First-principles data

tetragonal In3Al2N5 (I-4m2) by PET-OMAD-S (machine-learned potential) (remark: without LO-TO splitting) -> highest-frequency Γ mode without LO–TO splitting 689 cm-1
hexagonal BaRh2Cu3 (P6/mmm) by r2SCAN (remark: doubtful) -> DOS within ~0.2 eV of E_F 0.752 states/eV per atom
double perovskite NaLa2TaO6, -2.4% (010) biaxial strain, out-of-plane dimension fixed by r2SCAN -> elastic strain energy 13.54 meV atom⁻¹, average in-plane stress (tensile positive) -6.981 GPa
tetragonal Ca2HgNSb (P4/mmm) by WC -> DOS within ~0.2 eV of E_F 0.292 states/eV per atom
monoclinic Pb4S2SeTe (Cm) by optB88-vdW (remark: doubtful: it relaxed to a cell whose proportions differ from the given one's by over 8%) -> volume per atom 36.6 Å³ per atom
chalcostibite copper antimony disulfide, uniaxial strain ∥ [001]: -1% by PBEsol -> lowest optical-branch frequency at the BZ center (negative for an imaginary mode) 30.24 cm-1, direction-averaged lattice contribution to the thermal conductivity at 300 K 3.343 W/(m K), direction-averaged lattice contribution to the thermal conductivity at 300 K with every element isotopically pure 3.356 W/(m K) [experiment: unstrained CuSbS2 (Pnma): thermal conductivity 1.5 W/(m K) (300 K)]
tetragonal Y2AuAg3 (P4mm) by r2SCAN+rVV10 -> formation energy per atom -0.49 eV atom⁻¹
TiRh2 (Cmmm), -0.5% biaxial strain in the (001) plane by r2SCAN -> volume per atom 14.2 Å³ per atom
monoclinic Zn3PI3 (Pm), uniaxial strain ∥ [100]: -3.6% by HSE03 -> calculated bandgap 2.79 eV
BaFe2PAs (I4mm) by PET-OMat-S (machine-learned potential) -> lowest optical-branch frequency at the BZ center (negative for an imaginary mode) 89.38 cm-1
hexagonal In2TaAlB8 (P6/mmm) by rev-vdW-DF2 -> formation energy per atom 0.01 eV atom⁻¹
tetragonal cadmium tin phosphide (I-42d), same cell size and shape as ZnSnP2 by HLE16 -> calculated minimum vertical band gap 1.614 eV [experiment: unstrained CdSnP2 (chalcopyrite, I-42d): band gap 1.17 eV]
trigonal Al3BN2As2 (P3m1) by HISS -> calculated bandgap 0.00 eV
3C-SiC (F-43m) by LAK -> volume per atom 10.4 Å³ per atom [experiment: volume 10.35 Å³/atom (diffraction)]
CsBrF6 (R-3m) by HSE06+BSE -> binding energy of the lowest zero-momentum exciton 2.963 eV, energy of the first bright exciton 3.217 eV
orthorhombic Pb2Mg2S3Se (Pmm2) by r2SCAN+SOC -> volume per atom 29.5 Å³ per atom